First-principles data

Compound, Space group, System, Theory, Remark, Result, expt.
A15 V3Pt, Pm-3n, at 3 GPa, TM, -, DOS near E_F (about ±0.2 eV) 1.406 states/eV per atom, -
strontium orthovanadate, "R-3m, No. 166", -, r²SCAN-L, -, calculated direct band gap 3.992 eV, "band gap = 3.45 eV (powder, 295 K, UV-visible diffuse reflectance)"
C₁₄H₂₄Ge₂, "C2/m, No. 12", -, PBEsol0, -, calculated direct band gap 6.546 eV, -
Br4 Cl2 Cs2 Ir1, "I4/mmm, No. 139", -, DFT-PBEsol, -, DOS near E_F (about ±0.2 eV) 0.822 states/eV per atom, -
Bi2 C1 N2 O2, "P-3m1, No. 164", (10-10) plane strained biaxially by +2.4%, hybrid DFT (HSE06), -, average volume per atom 15.9 Å³ per atom, -
F8 Hf1 Sn2, "C2/m, No. 12", (001) plane strained biaxially by +0.75%, hybrid DFT (HSE06), -, calculated direct band gap 5.197 eV, -
strontium peroxide, "I4/mmm, No. 139", P = 6 GPa, DD-RSH-CAM, -, calculated direct band gap 6.538 eV, -
Pt5Al, P4/mmm, -, DFT (r2SCAN), -, elastic stiffness constant C33 311.0 GPa; elastic stiffness constant C44 72.08 GPa; Poisson's ratio (Hill) 0.383; isotropic aggregate V_P 4.220 km s⁻¹; aggregate shear-wave velocity V_S 1.839 km s⁻¹; Debye temperature Θ_D from the average sound velocity 251.1 K, -
Hf4 N4 Nb1, "I4/m, No. 87", P = 5 GPa, PBEsol+DMFT, -, largest screened d-shell local moment in the paramagnetic phase 0.115 Bohr magnetons; maximum short-time (τ = 0) d-shell moment 1.661 Bohr magnetons; mass enhancement factor 1.047, -
Ag2 Cu4 In3 Pd1 Sn2, "Pm, No. 6", +1% strain applied along the [001] axis, HSE12s, -, DOS near E_F (about ±0.4 eV) 0.292 states/eV per atom, -
Nb8Mn, Fmmm, at 4 GPa, DFT (r2SCAN), -, lattice constant a 4.572 Å; cell parameter along the b axis 9.717 Å; lattice constant c 13.62 Å; density ρ 8.763 g/cm^3; mean NN distance 2.717 Å; avg. NN distance at the Mn site (8 neighbors) 2.735 Å, -
Ge3 S8 Sr2, "C2/m, No. 12", -, DFT (LDA), doubtful, electron band mass 0.23 m₀, -
Mo2GaC MAX phase, P63/mmc, -1.6% uniaxial strain along [0001], DFT-PBEsol, -, average volume per atom 13.0 Å³ per atom, -
Cl6 Ga1 Ru1, "R-3, No. 148", (0001) plane strained biaxially by +3%, DFT (r2SCAN), -, average volume per atom 21.7 Å³ per atom, -
MnGeF6, P-1, -, HSEsol, -, average volume per atom 13.2 Å³ per atom, -
calcium carbide, "I4/mmm, No. 139", -, AM05, -, average volume per atom 15.7 Å³ per atom, CaC2 (P-1): volume = 16.32 Å³/atom (diffraction)